Computed values

Experimentally, CaRhO3 (Cmcm) has a Debye temperature of 524 K (calorimetric, heat capacity). Within r2SCAN, CaRhO₃ (Cmcm, #63) is found to have a centroid of the phonon DOS of 356 1/cm, a Debye temperature from the first moment of the phonon density of states of 682 K, a maximum phonon gap of 0 1/cm, a ZPE of 66.1 meV atom⁻¹ and a heat capacity per unit mass at constant volume and 298 K of 0.504 J/g·K.
TcCl3 (C2/m) was studied in r²SCAN+rVV10, where its centroid of the Tc-projected phonon DOS equals 207 1/cm and its centroid of the Cl-projected phonon DOS equals 221 1/cm.
Within r2SCAN, InF₂ (C2/c, #15) is found to have a centroid of the In-projected phonon DOS of 124 1/cm and a centroid of the F-projected phonon DOS of 252 1/cm.
Within r²SCAN+U, NiAuF₆ (R3̄, #148) is found to have a centroid of the Ni-projected phonon DOS of 232 1/cm, a centroid of the Au-projected phonon DOS of 170 1/cm and a centroid of the F-projected phonon DOS of 302 1/cm.
Within r2SCAN, Y₃InO (Pm3̄m, #221) is found to have a centroid of the Y-projected phonon DOS of 139 1/cm, a centroid of the In-projected phonon DOS of 104 1/cm and a centroid of the O-projected phonon DOS of 342 1/cm.
InSbS₄ (P2/m, #10) was studied in r²SCAN+rVV10, where its centroid of the In-projected phonon DOS equals 121 1/cm, its centroid of the Sb-projected phonon DOS equals 148 1/cm and its centroid of the S-projected phonon DOS equals 242 1/cm.
Within r2SCAN, β-CdP2 (P43212) is found to have a centroid of the Cd-projected phonon DOS of 100 1/cm and a centroid of the P-projected phonon DOS of 301 1/cm.
Within r2SCAN, Ba₂Si₅N₈ (Pmn2₁, #31) is found to have a centroid of the Ba-projected phonon DOS of 113 1/cm, a centroid of the Si-projected phonon DOS of 528 1/cm and a centroid of the N-projected phonon DOS of 611 1/cm.